Computed values

r2SCAN+U run on monoclinic FeMg4O5 (C2/m) finished: compression modulus = 159 GPa [observed: Mg0.8Fe0.2O (alloy, rock-salt, Fm-3m): bulk modulus 158 GPa (300 K, isothermal, second-order Birch-Murnaghan fit, X-ray diffraction)]
DFT (r2SCAN) run on orthorhombic PdMg4Y (Pmma) finished: compression modulus = 53 GPa
DFT (r2SCAN) run on monoclinic Os3Y2B5 (C2) finished: compression modulus = 180 GPa
DFT (r2SCAN) run on hexagonal HgAgDy (P63/mmc) finished: compression modulus = 76 GPa
r2SCAN+rVV10 run on Ruddlesden-Popper Ba2SnO4 (I4/mmm) finished: compression modulus = 115 GPa
DFT (r2SCAN) run on Mn4RuGa5 (P4/mmm) finished: compression modulus = 99 GPa
r2SCAN+U+rVV10 run on CoMoTeO6 (P21212) finished: compression modulus = 71 GPa
DFT (r2SCAN) run on orthorhombic CdLu2O4 (Pnma) finished: compression modulus = 86 GPa
DFT (r2SCAN) run on orthorhombic Zr3YN4 (Cmmm) finished: compression modulus = 239 GPa
DFT (r2SCAN) run on CsBiO2 (C2/c) finished: compression modulus = 23 GPa
DFT (r2SCAN) run on monoclinic GaNiLa3 (C2/m) finished: compression modulus = 45 GPa
DFT (r2SCAN) run on tetragonal K4TeO5 (I4) finished: compression modulus = 29 GPa
r2SCAN+rVV10 run on hexagonal BiSc2Se (P-6m2) finished: compression modulus = 73 GPa
DFT (r2SCAN) run on pirquitasite (SnZnAg2S4) (I-4) finished: compression modulus = 61 GPa
DFT (r2SCAN) run on Sn2La2O7 pyrochlore finished: compression modulus = 173 GPa [observed: bulk modulus 190 GPa (polycrystal, ultrasonic resonance)]
DFT (r2SCAN) run on CrB-type TaB finished: compression modulus = 301 GPa [observed: bulk modulus 302 GPa (compression measurement)]